monoclinic MoS₄Ta in Pm, free-standing 2D crystal, N = 2 layers
functional: GGA-PBE
electron work function: 5.98 eV

monoclinic As₂Cl₂CoP in C2, free-standing 2D crystal, N = 2 layers
functional: rev-vdW-DF2
maximum site-projected spin moment: 1.498 Bohr magnetons

orthorhombic BaBr2 in Pnma
functional: PET-OMat-S (machine-learned potential)
atomic volume: 35.9 A^3/atom
measured: volume = 33.90 Å³/atom (diffraction)

Os in P63/mmc, neutral Os vacancy, under +1.5% of biaxial strain in the (0001) plane, 36-atom cell
functional: GGA-PBEsol
average outward displacement of the defect's nearest neighbors: 0.001 angstrom
max. displacement of host atoms: 0.028 angstrom

hexagonal BBeTi in P-6m2
functional: DFT-LDA
density of states N(E) averaged over approximately E_F ± 0.4 eV: 0.436 states/eV per atom

tetragonal S₃W in P4/ncc, neutral S antisite on the W site (S_W), supercell size: 32 atoms, chemical potential limit: W-rich
functional: WC
remark: doubtful: it includes the strain energy of another functional's geometry
formation energy E_f: 3.93 eV

hexagonal MoN in P6₃/mmc, neutral Mo vacancy (V_Mo) (site 1 of 2), supercell size: 32 atoms, chemical potential limit: Mo-rich
functional: PET-MAD-S 1.6 (machine-learned potential)
formation energy E_f: 0.56 eV

rhombohedral BiSbSnTe₄ in R3m, free-standing 2D crystal, thickness 1 layer
functional: DFT-LDA
EA: 4.48 eV

CsLiS in P63/mmc
functional: rSCAN
remark: doubtful: it includes the strain energy of another functional's geometry
formation enthalpy: -1.30 eV atom⁻¹

KLi2PS4 in I-42m, (100) surface, 6.5 Å film
functional: GGA-PBE
mean nearest-neighbor separation: 2.278 angstrom
film thickness (nucleus to nucleus): 5.734 angstrom
smallest interatomic separation: 2.027 angstrom

Nb2CP in P63/mmc
functional: SCAN
density of states N(E) averaged over approximately E_F ± 0.4 eV: 0.328 states/eV per atom

CsCl-type RuSi in Pm-3m, As substitutional on Si (As_Si), substituted fraction x = 1/16
functional: PW91
remark: doubtful: it includes the strain energy of another functional's geometry
substitutional energy: 1.57 eV

tetragonal InN₅Sc₂Y₂ in I4/mmm, (110) slab, film 9.5 angstroms in thickness
functional: DFT-LDA
EA: 3.44 eV

BaCd2Sb2 in P-3m1
functional: GGA-PBE
lattice constant a: 4.861 angstrom
cell length c: 8.130 angstrom
measured: a = 4.77, c = 8.08 Å (single crystal, single-crystal X-ray diffraction)

tetragonal ordered WGe₀.₅Si₁.₅ in P4mm, (110) slab, film 4.6 angstroms in thickness
functional: r²SCAN
remark: doubtful: it includes the strain energy of another functional's geometry
surface energy: 2.21 J/m2

tetragonal ordered Al₀.₅Ga₀.₅P in P-4m2
functional: GFN1-xTB (tight binding)
shear sound speed (polycrystalline): 3.533 km s⁻¹
Θ_D (elastic): 418.2 K

In₆S₂Se₃Te, Bi substitutional on S (Bi_S) in a sheet, substituted fraction x = 1/6
functional: r²SCAN+D3(BJ)
remark: doubtful
EA: 5.70 eV

rock-salt BrRb, neutral interstitial Li atom (Liᵢ), supercell size: 32 atoms, chemical potential limit: Br-rich
functional: r²SCAN
remark: doubtful
formation energy E_f: 1.50 eV

cubic CoCr₄MgO₈ in F-43m
functional: r²SCAN
remark: not the ground state
maximum site-projected spin moment: 2.913 Bohr magnetons

HfTe2 in P-3m1, sheet, 2 layers
functional: PBE+D3(BJ)
cleavage energy E_cl: 0.54 J/m2

ordered GeS₀.₅Se₀.₅, neutral S antisite on the Se site (S_Se) in a sheet, 32-atom supercell
functional: HSE
EA: 3.04 eV

trigonal Ge₆Pb₂Si₃Sn in P31m, (10-10) slab, film 18.7 angstroms in thickness
functional: GGA-PBEsol
electron work function: 4.01 eV

ScAlN2 in P4/mmm
functional: GGA-PBE
formation enthalpy: -1.39 eV atom⁻¹

CoRu in R-3m, (11-20) surface, 5.2 Å film
functional: r²SCAN
magnetization M: 1.01 μB per atom

rhombohedral Al₄AsGa₄N₄P₃ in R3m
functional: MACE-MPA-0 (machine-learned potential)
bulk modulus B_0: 89 GPa

monoclinic Al₂Ga₄S₃Se₃ in Cm
functional: DFT-LDA
atomic volume: 22.4 A^3/atom

GaAlN2 in Cm
functional: HSE06@PBE
calculated minimum direct band gap: 4.270 eV

cubic InP₄Y₃ in Pm-3m, neutral P vacancy (V_P) (next to 2 In and 4 Y), 32-atom supercell
functional: r²SCAN
average outward displacement of the defect's nearest neighbors: 0.071 angstrom
max. displacement of host atoms: 0.116 angstrom

triclinic GeN₄O₂Si₂Zr in P1
functional: SevenNet-0 (machine-learned potential)
shear sound speed (polycrystalline): 3.425 km s⁻¹
Θ_D (elastic): 473.2 K

trigonal Se₄SnTa in P-3m1, neutral Sn vacancy (V_Sn), pure-element reservoirs, 24-atom supercell
functional: optB88-vdW
remark: doubtful: it includes the strain energy of another functional's geometry
formation energy E_f: 2.52 eV

SSeTa, free-standing 2D crystal
functional: SevenNet-l3i5 (machine-learned potential)
remark: doubtful: the cell and its end members may not have kept one structure
mixing energy relative to isostructural TaS₂ and TaSe₂ sheets: -3.898 meV/atom

orthorhombic C₃Hf₂N₂NbTi₂ in Imm2
functional: SevenNet-0 (machine-learned potential)
bulk modulus B_0: 276 GPa